Simulation summary

monoclinic MnCuSi (Cm, No. 8)
functional: DFT (r2SCAN)
V/N: 12.3 A^3/atom

rhombohedral LaPdCuGa (R3m, No. 160)
functional: PET-OMat-S (machine-learned potential)
V/N: 20.6 A^3/atom

trigonal CoNi3Sn2 (P-3m1, No. 164), -1.2% isotropic strain within the (0001) plane
functional: DFT-PBEsol
V/N: 13.1 A^3/atom

orthorhombic NaZnGa2 (Cmcm, No. 63)
functional: MACE-MPA-0 (machine-learned potential)
V/N: 19.5 A^3/atom

Ag2LaYS4 (I-4m2)
functional: DFT (r2SCAN)
V/N: 23.4 A^3/atom

cubic Pd2CuSn (Fm-3m, No. 225)
functional: r2SCAN+rVV10
V/N: 15.3 A^3/atom

cubic Rb2LiAsF6 (Fm-3m, No. 225)
functional: DFT (r2SCAN)
V/N: 14.6 A^3/atom

triclinic ReTe2Cl12 (P-1, No. 2), uniaxially strained by -2.4% along [001]
functional: r2SCAN+rVV10
V/N: 26.4 A^3/atom
experiment: unstrained ReTe2Cl12 (R-3): volume 28.20 Å³/atom (diffraction)

monoclinic C12H9NOS2 (P21/c, No. 14)
functional: DFT (LDA)
V/N: 9.7 A^3/atom
experiment: volume 11.04 Å³/atom (100 K, diffraction)

tetragonal Zr2TiSi2 (P4/mbm, No. 127)
functional: DFT (r2SCAN)
V/N: 17.7 A^3/atom

C6H12N3OP (R3m), at 4 GPa
functional: HSE06+D3
V/N: 6.8 A^3/atom
experiment: C6H12N3OP (R3m) at ambient pressure: volume 7.89 Å³/atom (diffraction)

Zr4ZnCdC (P-1)
functional: DFT-PBEsol
V/N: 18.5 A^3/atom

Sn3Ge2Si3 (P3m1)
functional: GFN1-xTB (tight binding)
V/N: 26.3 A^3/atom

trigonal Cr3NbHf2N6 (P3m1, No. 156), pressure: 5 GPa
functional: SevenNet-0 (machine-learned potential)
V/N: 10.0 A^3/atom

rhombohedral LuCr2AlO6 (R3, No. 146)
functional: HSEsol
V/N: 10.0 A^3/atom

rhombohedral Hf5C3P2 (R-3m, No. 166)
functional: PET-OMAD-S (machine-learned potential)
V/N: 14.3 A^3/atom

orthorhombic ZrCrAs (Pnma, No. 62)
functional: DFT-PBEsol
V/N: 15.8 A^3/atom

A-type Pu2O3, uniaxially strained by +1.2% along [11-20]
functional: DFT-PBEsol
V/N: 14.0 A^3/atom
experiment: unstrained Pu2O3 (P-3m1): volume 15.21 Å³/atom (diffraction)

Mo2Ru3 (I4/mmm)
functional: DFT (r2SCAN)
V/N: 14.9 A^3/atom

tetragonal Ca5Bi2O2 (P4/mmm, No. 123)
functional: DFT-PBEsol
V/N: 23.6 A^3/atom

cubic MgScCuZn (P-43m, No. 215)
functional: PET-MAD-S 1.6 (machine-learned potential)
V/N: 17.0 A^3/atom

tetragonal Ga5N4P (I-4m2, No. 119)
functional: DFT (r2SCAN)
V/N: 12.9 A^3/atom

trigonal RbIrPO6 (P312, No. 149)
functional: MACE-MPA-0 (machine-learned potential)
V/N: 15.5 A^3/atom

cubic Y3GeC (Pm-3m, No. 221)
functional: DFT (r2SCAN)
V/N: 22.2 A^3/atom